Simulation summary

At the AM05 level, bcc tantalum shows a mean atomic volume of 17.6 Å³ per atom. Experimentally, it has a volume of 18.06 Å³/atom (diffraction).
According to PET-OMat-S (machine-learned potential), Ni3Ag3Sn2 (#25) has a mean atomic volume of 16.1 Å³ per atom.
According to PET-OMAD-S (machine-learned potential), SnGe6SeTe6 (#8) has a mean atomic volume of 26.2 Å³ per atom.
At the PET-OMat-S (machine-learned potential) level, stannite copper manganese tin sulfide ((001) plane strained biaxially by +2.25%) shows a mean atomic volume of 20.9 Å³ per atom.
At the MACE-MPA-0 (machine-learned potential) level, CrMn3O8 (#12) shows a mean atomic volume of 9.8 Å³ per atom.
According to DFT-PBEsol, W3MoO12 (P4mm) has a mean atomic volume of 13.9 Å³ per atom.
According to PBE+U, Ni3ZnMn4O12 (R-3) has a mean atomic volume of 9.7 Å³ per atom.
At the DFT (r2SCAN) level, NbVO4 (Cmmm) (+1.5% uniaxial strain along [001]) shows a mean atomic volume of 11.0 Å³ per atom.
At the DFT-PBEsol level, PdNi5Al6 (#12) ((010) plane strained biaxially by -0.75%) shows a mean atomic volume of 12.1 Å³ per atom.
At the DFT-PBEsol level, CoAgCu2 (#25) (-1.6% [001] uniaxial strain) shows a mean atomic volume of 12.5 Å³ per atom.
At the DFT-PBEsol level, TiVSiGe (#6) shows a mean atomic volume of 14.1 Å³ per atom.
According to PET-OMat-S (machine-learned potential), SnGeSi14 (P-42m) (+0.8% biaxial strain in the (001) plane) has a mean atomic volume of 21.6 Å³ per atom.